Computed values

Calculations on ordered PbHf0.5Ti0.5O3 (No. 99) with HSE06 yield a calculated Eg of 3.82 eV.

Calculations on ordered Sn0.5Ge0.5S0.25Se0.75 (No. 6) with rev-vdW-DF2 yield a lattice parameter a of 4.367 Å, a cell parameter along the b axis of 4.015 Å, a unit cell dimension c of 11.37 Å, a theoretical density of 5.428 g/cm^3, a ⟨dNN⟩ of 2.606 Å and a conventional unit cell angle β of 90.98 degrees.

Calculations on N2 O1 Ti2 (No. 36) with WC (remark: doubtful) yield a hole effective mass mh* harmonically averaged over directions of 1.986 m_e.

With PBE, we obtain for ordered In0.1Ga0.1Al0.8Sb (No. 8) a calculated Eg^dir of 0.740 eV.

Calculations on C1 Sn2 (No. 74) with PET-OMAD-S (machine-learned potential) yield a formation energy per atom of 0.59 eV per atom.

With PBEsol, we obtain for ordered GeS0.5Te0.5 (No. 8) (under an applied pressure of 4 GPa) an atomic volume of 21.2 Å3/atom.

Calculations on Ag1 In2 Sn2 (No. 139) (uniaxial strain ε = -1% along [110]) with PET-OMAD-S (machine-learned potential) yield an atomic volume of 23.8 Å3/atom.

With PBE, we obtain for chalcopyrite LiInTe2 (No. 122) (+4.5% biaxial strain in (001), no Poisson relaxation) a calculated Eg^dir of 1.233 eV. Experimentally, unstrained LiInTe2 (chalcopyrite, I-42d) has a band gap of 1.46 eV.

With r²SCAN+SOC, we obtain for Au1 Ga3 (No. 223) a calculated Eg of 0.00 eV.

With PBEsol, we obtain for Ga6 Mg1 Mn6 (No. 191) (remark: doubtful) a degree of spin polarisation around EF of 22.99 % and a maximum site-projected spin moment of 1.633 μ_B.

With PBE, we obtain for O4 Si1 Zr1 (No. 51) an electron effective mass m* of 0.99 m_e.

Calculations on Co1 Ru1 (No. 166) with PBEsol (remark: not the ground state) yield a theoretical density of 11.21 g/cm^3, a ⟨dNN⟩ of 2.540 Å, a lattice parameter a of 2.578 Å, a unit cell dimension c of 12.35 Å and an average distance from the Co site to its 12 nearest neighbors of 2.559 Å.

Calculations on KBiO2 (P4mm) with SevenNet-l3i5 (machine-learned potential) (remark: doubtful: it relaxed to a cell whose proportions differ from the given one's by over 8%; without LO-TO splitting) yield a top zone-centre optical mode of 330 cm-1.

With PBE, we obtain for Ge2 Pb5 Si5 (No. 25) (at the lattice parameters of Sn5Ge2Si5) an average DOS within approximately ±0.4 eV of the Fermi level of 0.159 states/eV per atom.

Calculations on ordered Sn0.25Ge0.25Si0.5O2 (No. 47) (uniaxial strain ε = +0.8% along [010]) with rSCAN yield an electron effective mass m* of 0.32 m_e.

Calculations on C1 In1 Sn1 V1 (No. 156) with PBE (remark: doubtful) yield a formation energy per atom of 0.70 eV per atom.

With SevenNet-0 (machine-learned potential), we obtain for B2 Fe1 Mo2 (No. 127) (uniaxial strain ε = -1% along [100]) an atomic volume of 10.5 Å3/atom. Measurements on unstrained B2 Fe1 Mo2 (P4/mbm) find a volume of 10.60 Å³/atom (diffraction).

Calculations on Ga5 In1 N6 (No. 8) (uniaxial strain ε = +2% along [100]) with PBE0@PBE yield a calculated Eg of 2.97 eV.

With PBEsol, we obtain for a sheet of ordered SnSe0.5Te0.5 (+1% in-plane biaxial strain) (remark: doubtful) an electron effective mass m* of 0.08 m_e.

Calculations on Cd1 Pt1 Si1 (No. 216) with optB88-vdW yield an average DOS within approximately ±0.2 eV of the Fermi level of 0.431 states/eV per atom and a mean magnitude of the group velocity on the Fermi surface of 9.351 10⁵ m/s.

Calculations on rock-salt AgCl with r²SCAN+D3(BJ) yield an atomic volume of 20.8 Å3/atom. Experimentally, AgCl (Fm-3m) has a volume of 21.33 Å³/atom (diffraction).

Calculations on Cl1 Li1 (No. 186) (-2.4% biaxial strain in (0001), no Poisson relaxation) with SCAN yield a calculated Eg of 6.86 eV. Experimentally, unstrained Cl1 Li1 (Fm-3m) has an optical gap of 8.6 eV (lowest absorption peak).

Calculations on cubic perovskite BaZrO3 with PBEsol yield a modulus of rigidity (Hill average) of 98.52 GPa, a polycrystalline Young's modulus (Hill) of 246.2 GPa, a C11 of 323.5 GPa, a C12 of 84.04 GPa and a C44 of 86.46 GPa. When BaZrO3 (Pm-3m) is measured, the shear modulus is 103 GPa and the Young's modulus is 243 GPa.

With WC, we obtain for Al2 Bi1 La1 O6 (No. 155) (+1.12% [1-100]/[0001] shear strain) (remark: doubtful: the cells may differ in a second way, such as a distortion that only some of them made, so their differences needn't come from the stated change) a calculated Eg^dir of 2.849 eV.

With PBE, we obtain for As1 Mn3 Ni1 (No. 123) (remark: not the ground state) a magnetic moment of 2.15 μB per atom.

With LDA, we obtain for TlBiTeSe (C2/m) a calculated Eg of 0.30 eV.

Calculations on Cu3 In1 Mn2 (No. 36) with PBE yield a lattice parameter a of 4.939 Å, a cell parameter along the b axis of 8.977 Å and a unit cell dimension c of 7.953 Å.

Calculations on CuPt-ordered In0.5Ga0.5As with HSE06 yield a calculated Eg^dir of 0.200 eV. When In0.5Ga0.5As (alloy, F-43m) is measured, the band gap is 0.72 eV (polycrystal, 300 K, direct, n = 5e16 to 2.5e18 cm-3, photoconductivity).

Calculations on C2 Si1 Ta1 (No. 160) with PET-OMat-S (machine-learned potential) yield an atomic volume of 12.4 Å3/atom.

With PW91, we obtain for ordered Hf0.5Zr0.5N (No. 187) an average DOS within approximately ±0.2 eV of the Fermi level of 0.271 states/eV per atom and a mean magnitude of the group velocity on the Fermi surface of 4.687 10⁵ m/s.

Calculations on C1 N1 Ta1 W1 (No. 160) with PBEsol yield an average DOS within approximately ±0.2 eV of the Fermi level of 0.324 states/eV per atom and a mean magnitude of the group velocity on the Fermi surface of 6.621 10⁵ m/s.

Calculations on Ag2 In1 Mg1 (No. 225) (uniaxial strain ε = -3% along [111]) with PBE (remark: doubtful) yield an elastic strain energy of 7.474 meV/atom.